Calculated properties

L12 Mn3Pt (Pm-3m), +1.2% uniaxial strain along [110]
functional: HSE06
calculated band-gap energy: 0.00 eV
experiment: unstrained Mn3Pt (cubic L1_2, Pm-3m): band gap 0 eV (metallic, no gap)

InSbS<sub>3</sub> (Cmc2<sub>1</sub>), -1.2% uniaxial strain along [010]
functional: PBE0
calculated band-gap energy: 1.69 eV

Pb<sub>3</sub>Bi<sub>2</sub>S<sub>6</sub> (R-3m), on the lattice of Pb3Bi2Se6
functional: rVV10
calculated band-gap energy: 0.66 eV

In<sub>4</sub>As<sub>2</sub>NP (Cm), at 2 GPa
functional: r2SCANh
calculated band-gap energy: 0.20 eV

Sc<sub>2</sub>CS (R3m), +1% biaxial strain in the (0001) plane
functional: HSE06
calculated band-gap energy: 0.88 eV

ordered In<sub>2.5</sub>Ga<sub>0.5</sub>S<sub>4</sub> (I-4)
functional: TM
calculated band-gap energy: 0.00 eV

zinc-blende CoN, -4.5% uniaxial strain along [110]
functional: PBEsol+DMFT
calculated band-gap energy: 0.00 eV

Sc<sub>2</sub>PdLi (Immm)
functional: HISS
calculated band-gap energy: 0.00 eV

Ta<sub>4</sub>NbMoC<sub>3</sub> (P3m1)
functional: PBEsol
calculated band-gap energy: 0.00 eV

NbCrN (P4/nmm), +1.5% shear strain between [100] and [001]
functional: PBEsol
calculated band-gap energy: 0.00 eV

LiSrP (P6<sub>3</sub>/mmc)
functional: LDA
calculated band-gap energy: 1.15 eV

MgSc<sub>4</sub>Zr (P4/mmm)
functional: HISS
calculated band-gap energy: 0.00 eV

MnB<sub>2</sub> (Cmmm)
functional: AM05+SOC
remark: not the ground state
calculated band-gap energy: 0.00 eV
experiment: MnB2 (P6/mmm): band gap 0 eV (a metal, no gap)

ordered CdSnP<sub>0.5</sub>Sb<sub>1.5</sub> (C2)
functional: LDA
calculated band-gap energy: 0.00 eV

CaCl<sub>4</sub> (P-1), on the lattice of SrCl4
functional: HSE06
calculated band-gap energy: 4.08 eV

K<sub>2</sub>NaInF<sub>6</sub> (I4/m), on the lattice of Rb2NaInF6
functional: PBEsol
calculated band-gap energy: 5.32 eV